* In₂TiO₅ (indium titanate) [No. 62]: HSE computed band gap 3.69 eV
* CaRh5As2 [Immm]: r²SCAN B_0 165 GPa
* InMo₃Se₃ [No. 176]: r2SCAN+rVV10 heat of formation -0.50 eV/atom
* CrVO₄ (chromium vanadate) [No. 12]: r2SCAN+U MFP above which phonons contribute half of κ_L at 300 K from the Boltzmann transport equation with r²SCAN+U 35.5 nm, Γ_4ph/Γ_total of heat-carrying phonons at 300 K (r2SCAN+U, BTE) 8.2 %
* monazite-type bismuth phosphate, temperature: 300: HSE highest principal lattice thermal conductivity at 300 K from the Peierls–Boltzmann equation with the HSE06 hybrid functional 1.49 W/(m K), average isotopically pure lattice thermal conductivity at 300 K (BTE, HSE06) 1.20 W/(m K), proportion of heat-carrying phonon scattering due to 4-phonon interactions at 300 K (Peierls-Boltzmann equation, HSE06 hybrid functional) 17.5 %, κ-weighted median phonon MFP (HSE06, BTE, 300 K) 1.3 nm, phonon thermal conductivity along a at 300 K from the BTE with HSE06 force constants 1.45 W/(m K), phononic thermal conductivity κ_ph parallel to the crystallographic b axis at 300 K from the BTE at the HSE06 level 1.10 W/(m K)
* MgCdSi2P4 [I-4]: PBEsol, with the gap widened to HSE06's ε_∞ (scissor-corrected to the HSE06 gap) 8.6, ε_static (E_g widened to the HSE06 value) 11.1
* Lu₃HfAs₄ [No. 65], (201) face: r²SCAN work function 3.62 eV
* NiO (nickel(II) oxide) [No. 225]: Boltzmann equation in r2SCAN+U coherence fraction κ_C/κ_L at 300 K (r2SCAN+U, BTE) 0.35 %, mean fractional phonon linewidth ⟨Γ/ω⟩ at T = 300 K from r²SCAN+U 1.3 %
* LaZn5 [P6/mmm]: r²SCAN heat of formation -0.35 eV/atom; vs expt.: formation enthalpy = -188 kJ/mol (give or take 0.039, at 298 K, by solution calorimetry in tin)
* Sb₃Te₂ [No. 166]: r2SCAN, from the Fermi surface mean plasma energy ħω_p 4.61 eV
* In₃Te₂ [No. 166]: G₀W₀@r2SCAN reduction in band dispersion at E_F by G₀W₀ corrections to r²SCAN -3 %, occupied band width W_occ (G0W0 starting from r²SCAN) 7.26 eV, Z(E_F) from r2SCAN-based G0W0 0.713
* Tb₂Fe₃Al [No. 166], pair: Al Fe: PET-OMat, in a cluster expansion on structures that the potential relaxed and DFT didn't anti-site defect concentration at T = 1000 K (MLIP-trained CE) 75 %, cluster-expansion ordering energy based on a machine-learned interatomic potential 5 meV/atom
* HfGeO4 [I41/amd]: the Bethe-Salpeter equation (on r2SCAN's bands) lowest singlet exciton binding energy from the Bethe–Salpeter equation 0.457 eV, oscillator strength of the first bright exciton along its strongest polarization direction 3.0 per nm³, total oscillator strength of the lowest bright exciton 2.01 per nm³, energy spacing from the lowest singlet exciton (S_1) to the first nondark one 232 meV, first bright exciton energy above S_1 232 meV
* SrGeSe₂ [No. 26]: at 0 K, r2SCAN+rVV10 maximum clamped Pockels coefficient r^S 5.82 pm/V, maximum clamped electro-optic figure of merit n³r 176.1 pm/V, n³r^S/ε in the optimum orientation (ε ∥ applied field) 7.69 pm/V
* PaCl₅ (protactinium pentachloride) [No. 15], (111) face: r2SCAN+rVV10 (remark: perhaps lowered by a distortion) γ_surf 0.14 J m-2
* Hf2Zr2C3 [C2/c], (001) surface: r²SCAN γ_surf 1.94 J m-2
* Ga₄SbP₃ [No. 38]: r2SCAN+rVV10 r2SCAN-BTE phonon thermal conductivity at 300 K, maximised over all directions 33.24 W/(m K)
* Ti₃GaO [No. 63]: r2SCAN+rVV10 crystal density 5.72 g/cm3, energy relative to the most stable decomposition products -21 meV/atom, energy of cohesion 5.61 eV/atom, DOS(E_F) 0.65 per eV per atom
* Ca₂TaMoO₆ [No. 14], temperature: 300, grain: 20: Boltzmann equation in r2SCAN+U mean fractional linewidth ⟨Γ/ω⟩ at T = 300 K from the r2SCAN+U phonon Boltzmann equation 1.87 %, coherence fraction κ_C/κ_L at 300 K (r2SCAN+U, BTE) 8.47 %
* Ba3Nb4O12 [Im-3m]: Boltzmann equation in the hybrid HSE06 (remark: without scattering by electrons; metallic, and in good metals electrons carry most of the heat; the lattice part leaves out scattering by electrons, so may be too high) charge-carrier thermal conductivity LσT at 300 K calculated with r²SCAN 39.00 W/(m K), max/min LTC anisotropy at 300 K (DFT-HSE06 + BTE) 1.00, phonon thermal conductivity κ_ph in the direction where it is lowest, from the Boltzmann equation with HSE06 at 300 K 8.93 W/(m K), orientation-averaged phonon thermal conductivity at 300 K calculated with the HSE06 hybrid functional 8.93 W/(m K)
* Ga₂AlTe₃ [No. 12]: r²SCAN clamped-ion permittivity ε_∞ computed with the r2SCAN functional 7.36
* NaBeSb [P63/mmc]: r2SCAN+rVV10 lattice thermal conductivity along the a axis at 300 K from the Boltzmann transport equation with r2SCAN 10.60 W/(m K), b-axis lattice thermal conductivity at 300 K from the Boltzmann transport equation with r2SCAN 10.60 W/(m K), κ_ph ∥ c (300 K, BTE, r2SCAN) 1.69 W/(m K), Λ_50 at 300 K (phonon BTE, r2SCAN) 36.2 nm, average lattice thermal conductivity κ_L at 300 K without isotope scattering (Boltzmann transport equation, r2SCAN) 7.70 W/(m K), r2SCAN BTE 4ph share of heat-carrying phonon scattering at T = 300 K 24.0 %
* CuIn₅Te₈ [No. 81], (111) face: r2SCAN+rVV10 (remark: may be polar) γ_surf 0.51 J m-2
* K4Bi2O5 [P-1]: r²SCAN G 17 GPa, Young's modulus 43 GPa
* ZrV2O7 [Pa-3]: HSE net magnetic moment μ 0.00 μB/atom
* ZrO₂ (zirconium dioxide) [No. 29]: DD-r2SCANH with spin-orbit coupling smallest vertical gap relative to the band gap E_g, both from DD-r2SCANH 0.15 eV
* Ca₂SnO₄ (calcium orthostannate) [No. 55]: r²SCAN heat of formation -2.73 eV/atom
* Sr₆YGa(BO₃)₆ [No. 148]: HSE computed band gap 6.53 eV
* Sc₄BS₃ [No. 65]: r²SCAN B_0 104 GPa
* Dy₂Fe₁₄Al₃ [No. 160]: r²SCAN heat of formation -0.13 eV/atom
* MnFeP₂ [No. 26]: r2SCAN+rVV10 heat of formation -0.53 eV/atom
* Fe₈Al₃ [No. 166], (10-14) face: r²SCAN work function 3.90 eV